Simulation summary

We ran DFT-r2SCAN on BaIr3As2 (space group P6/mmm) and found that its ρ is 12.86 g/cc, its energy above the lowest-energy combination of other phases is 224 meV per atom, its cohesive energy Ec is 5.26 eV atom⁻¹ and its N(EF) is 0.44 per eV per atom.

We ran DFT-r2SCAN on CaPt (space group Pm-3m) and found that its net magnetic moment μ is 0.00 μB per atom.

We ran r²SCAN+U on LiMnVO4 (space group I-4) and found that its ρ is 3.09 g/cc and its energy above the lowest-energy combination of other phases is 65 meV per atom.

We ran DFT-r2SCAN on Sr6Ac2O9 (space group P-31m) and found that its volume is 18.8 A^3/atom.

We ran DD-r²SCANH with spin-orbit coupling on LuYO2I2 (space group Pmma) and found that its calculated bandgap energy is 4.90 eV.

When Nd2RuOs3B4 (space group C2) is calculated with DFT-PBE (remark: 4f levels left out), the calculated bandgap energy is 0.00 eV.

We ran DFT-PBE on Cs2CaPdCl6 (space group I4/mmm) and found that its formation energy is -1.69 eV atom⁻¹.

We ran r²SCAN+rVV10 on MnCr2O6 (space group P42/mnm) and found that its maximum on-site magnetic moment is 2.55 Bohr magnetons, its magnetization is 0.98 T, its magnitude of the spin polarization at the Fermi level is 100 % and its energy of the lowest non-ferromagnetic order relative to the ferromagnetic state is 13.7 meV per magnetic atom.

When Li5Fe3Al2O10 (space group Pm) is calculated with r²SCAN+U, the volume is 10.5 A^3/atom.

When Na2ZnCo2O5 (space group P21/m) is calculated with DFT-r2SCAN, the calculated minimum direct band gap is 1.85 eV.

We ran r²SCAN+U fit to orders on CsNiO2 (space group C2/c) (transition: Néel) and found that its θCW (fit to energies of magnetic configurations) is 0.0 K.

When Mg5Co2O7 (space group C2/m) is calculated with r²SCAN+U, the maximum on-site magnetic moment is 2.61 Bohr magnetons and the energy of the lowest non-ferromagnetic order relative to the ferromagnetic state is -16 meV per magnetic atom.

We ran HSEsol on Na3AlP2 (space group Ibam) and found that its formation energy is -0.58 eV atom⁻¹.

We ran DFT-HSE06 on Tl2HfF6 (space group P-3m1) and found that its calculated minimum direct band gap is 6.31 eV, its ρ is 6.99 g/cc and its energy above the lowest-energy combination of other phases is 10 meV per atom.

When Mn6FeGaN2 (space group Fm-3m) is calculated with DFT-r2SCAN, the formation energy is -0.32 eV atom⁻¹.

When KZnAs (space group P63/mmc) is calculated with DFT-PBE, the formation energy is -0.48 eV atom⁻¹.

We ran r²SCAN with spin-orbit coupling in second variation on Mn5Rh7Te2 (space group R-3m) and found that its magnetocrystalline anisotropy constant K (r2SCAN) is 0.30 MJ/m³, its E_MAE/magnetic atom (r2SCAN) is 0.033 meV and its r2SCAN orbital moment on the atom with the largest magnetic moment is 0.010 Bohr magnetons.

We ran DFT-r2SCAN on CaFe2Se4 (space group Cmmm) and found that its ρ is 4.28 g/cc and its cohesive energy Ec is 3.93 eV atom⁻¹.

When IrTeBr (space group C2/m) is calculated with r²SCAN+rVV10, the volume is 25.3 A^3/atom.

We ran DFT-PBE on Lu4Cu6S9 (space group C2/m) and found that its calculated bandgap energy is 1.26 eV.

When trigonal Y2O2S is calculated with an optimally tuned hybrid (PBE-based, with a spin-orbit correction), the calculated Eg^dir − Eg (optimally tuned hybrid) is 0.22 eV.

When rhombohedral YOCl is calculated with vdW-DF-cx, the formation energy is -3.30 eV atom⁻¹. As measured, YOCl (P4/nmm) has a formation enthalpy of -1005 kJ/mol (powder, 298 K, solution calorimetry in 4 N HCl).

When U3Si2C2 (space group I4/mmm) is calculated with DFT-r2SCAN (remark: the magnetic order is undecided), the maximum on-site magnetic moment is 1.86 Bohr magnetons, the magnetization is 0.67 T, the magnitude of the spin polarization at the Fermi level is 47 % and the energy of the lowest non-ferromagnetic order relative to the ferromagnetic state is 0.0 meV per magnetic atom.

We ran r²SCAN+rVV10 on ordered In0.5Al0.5P (space group P-4m2) and found that its formation energy is -0.53 eV atom⁻¹.

We ran DFT-r2SCAN on MnCoIrSi (space group I-4m2) and found that its maximum on-site magnetic moment is 3.31 Bohr magnetons, its magnetization is 0.00 T, its magnitude of the spin polarization at the Fermi level is 0.0 % and its energy of the lowest non-ferromagnetic order relative to the ferromagnetic state is -20 meV per magnetic atom.

We ran r²SCAN+rVV10 on Rb2ThBr6 (space group I4/m) (substrate: Si(001)) and found that its misfit strain for the best simple lattice match to Si(001) is 1.0 %, its lattice mismatch strain on Si(001) (best symmetry-preserving match) is 1.0 %, its epitaxial strain on Si(001) (best simple symmetry-preserving lattice match) is 1.0 %, its minimum matching area on Si(001) within 2% lattice mismatch is 59 Å² and its strain energy on Si(001) is 0.5 meV per atom.

When Tl5BiO4 (space group P1) (no spin) is calculated with DFT-r2SCAN, the ρ is 8.88 g/cc and the cohesive energy Ec is 3.18 eV atom⁻¹.

When YW2B2 (space group C2/c) is calculated with DFT-PBE, the volume is 15.2 A^3/atom.

We ran DFT-HSE06 on RbNaPdH2 (space group P4/nmm) and found that its volume is 19.6 A^3/atom.

We ran DFT-r2SCAN on Sr2ZrGeO6 (space group Fm-3m) and found that its ρ is 5.81 g/cc and its cohesive energy Ec is 6.07 eV atom⁻¹.

When ThFeSi (space group I41md) is calculated with DFT-r2SCAN, the energy of the lowest non-ferromagnetic order relative to the ferromagnetic state is -47 meV per magnetic atom.

We ran GW (G0W0 from HSE06) on K2Ba3S6 (space group Pmm2) (start: HSE06) and found that its calculated bandgap energy is 3.63 eV.